Simulation summary

tetragonal chromium monoboride [I4_1/amd] by SevenNet-l3i5 (machine-learned potential) => average volume per atom 8 Å^3/atom [measured: CrB (Cmcm): volume 8.50 Å³/atom (diffraction)]
CaPb4O5 [I4/m] by MACE-MPA-0 (machine-learned potential) => G_VRH 21.64 GPa, polycrystalline Young's modulus (Hill) 56.56 GPa, c11 66.42 GPa, c12 25.78 GPa, c13 44.37 GPa, c33 103.1 GPa
tetragonal perovskite BTO by MN15 => onset of the high-absorption region (α ≥ 10/μm) 5.737 eV, R(589 nm) 12.78 %, n at 589 nm 2.113, extinction coefficient at 589 nm 0.000, n at 193 nm 2.914, extinction coefficient at 193 nm 0.479 [measured: refractive index 2.4 (average)]
Al2HfF8 [C2/m], -2% isotropic strain within the (010) plane by DFT-PBEsol => directionally averaged hole effective mass (harmonic mean) 1.924 m0, energy relative to the unstrained structure 7.101 meV atom⁻¹, ⟨σ_∥⟩ (tension positive) -3.812 GPa
Cu2B2S3Se [C2], C2 ordering, 42% unlike pairs by PET-OMAD-S (machine-learned potential) => K_0 115 GPa
RbLiSe [P4/nmm], +1.2% uniaxial strain along [100] by DFT-PBEsol => energy relative to the unstrained structure 0.415 meV atom⁻¹, applied uniaxial stress (σ > 0 for tension) 0.466 GPa
NiFe2W [P4/mmm], -0.8% isotropic strain within the (001) plane by DFT (LDA) => density of states within about 0.2 eV of the Fermi energy 0.918 states/eV per atom, mean Fermi speed 2.680 10⁵ m/s, maximum site-projected spin moment 0.000 μB
Y2CuGe6 [Amm2], -2% uniaxial strain along [010] by DFT-PBEsol => density of states within about 0.2 eV of the Fermi energy 0.216 states/eV per atom, energy relative to the unstrained structure 3.416 meV atom⁻¹, applied uniaxial stress (σ > 0 for tension) -2.847 GPa
tristrontium tungstate [C2/m], +1% isotropic strain within the (010) plane by MS2 => directionally averaged hole effective mass (harmonic mean) 2.537 m0
TaCoGe [P-43m] by MACE-MPA-0 (machine-learned potential) => K_0 153 GPa
VTlBa2O6 [R-3] by DFT-r2SCAN (remark: doubtful) => min. optical phonon freq. at Γ (imag. as negative) 37.44 cm⁻¹, average ε_∞ 6.346, long-wavelength index of refraction (isotropic average) 2.519
IrW5 [Cmmm] by DFT-r2SCAN (remark: doubtful: it includes the strain energy of another functional's geometry) => formation energy per atom 0.1 eV per atom
NiCo6Ti5 [Immm], [010]–[100] shear strain: +0.75% by MACE-MPA-0 (machine-learned potential) => energy relative to the unstrained structure 0.167 meV atom⁻¹, shear stress 0.562 GPa
Zn2MgO3 [P-3m1], under biaxial strain of +1.6% in the (0001) plane, other dimensions fixed by MACE-MPA-0 (machine-learned potential) => energy relative to the unstrained structure 6.274 meV atom⁻¹, ⟨σ_∥⟩ (tension positive) 6.019 GPa
MoV2Se4Te2 [P-6m2] by r²SCAN+rVV10 => formation energy per atom -0.6 eV per atom
Rh3Mn2In [P4/mmm] by LDA (VWN) => density of states within about 0.2 eV of the Fermi energy 0.627 states/eV per atom, spin polarisation near the Fermi level 75.53 %, maximum site-projected spin moment 3.356 μB